Simulation summary

crystal  space group  case  method  theoretical Eg [eV]  measured
RbAg2CuS2  I4/mmm  on the lattice of RbNa2CuS2  mBJ  1.35  -
AgCu₄Zr  F4̄3m  -  HSE06  0.00  -
ordered Na₁.₅Li₀.₅SrO₂  Cm  (100) biaxial strain, ε = -2%  RS-DDH  5.71  -
MgSc₂Zr  Pmmm  -  PBEsol  0.00  -
Cd₂PbS₃  Imm2  -  HSE06  2.52  -
CaZn2GaAl  Imm2  -  HSE06  0.00  -
AsBeK₂PRb₂  R3m  -1% uniaxial deformation along [112̄0]  WC  0.82  -
tetragonal BaO₂  I4/mmm  +1.5% uniaxial deformation along [110]  HSE06  3.76  -
bcc F₆S  -  pressurized to 2 GPa  HISS  10.84  -
ordered NbTe₀.₅Se₁.₅  P3m1  -  HISS  0.00  -
AsBeLi  P4/nmm  +3% biaxial strain in (100), no Poisson relaxation  GW (G₀W₀@PBE)  1.51  -
BeH₂  I4̄2d  -  LDA  4.31  -
CdHg₄MgTe₆  P3m1  (0001) biaxial strain, ε = +1%  PBEsol  0.00  -
HgZn3S2Se2  P3m1  -  HSEsol  1.67  -
BiCu₃S₄  I4̄2m  -  PBEsol  0.00  -
Se₂Sr₃Te  P3̄m1  -  HSE06  2.57  -
MoNi  P4/nmm  cell parameters taken from TaNi  HSE06  0.00  -
PSi  C2/m  +3% uniaxial deformation along [010]  LMBJ  1.12  unstrained PSi (Cmc21): band gap = 1.71 eV
NbRuTaV  P4mm  -  PBEsol  0.00  -
LaAuCu4  F-43m  -  vdW-DF3-opt1  0.00  -
CuIr₂Rh₂  Cm  pressurized to 20 GPa  LDA  0.00  -
2H-CuO₂Y  -  -  evGW0@r2SCAN  3.88  CuO2Y (phase not stated): optical gap = 3.5 eV
ordered Sn₀.₅Ge₁.₅O₃  R3  -  SCAN0  4.85  -
Hf₃IrRu₂  P4/mmm  -  HSE06  0.00  -
AuMgCuZn  F-43m  on the lattice of AuAgCuZn  SCAN+rVV10  0.00  -
ordered Ga₀.₇₅Al₀.₂₅N  P3m1  (0001) biaxial strain, ε = -1.2%  mBJ  3.48  Ga0.75Al0.25N (alloy, P63mc): band gap = 3.95 eV (film, 106 nm, 300 K, spectroscopic ellipsometry)
Cd₄HgTe₆Zn  P3m1  -  RS-DDH  1.01  -
Ag2PbS3  Cmc21  -  MN15  1.52  -
AsSe2  C2/m  -  HSE06+D3(BJ)  1.01  -
MoTa₂Zn  P4/mmm  -  HSE06  0.00  -
pyrochlore Lu2Ge2O7  Fd-3m  -  HISS+SOC  6.41  -
Hf₂O₆Ti  P3̄1m  -  r2SCAN  2.64  -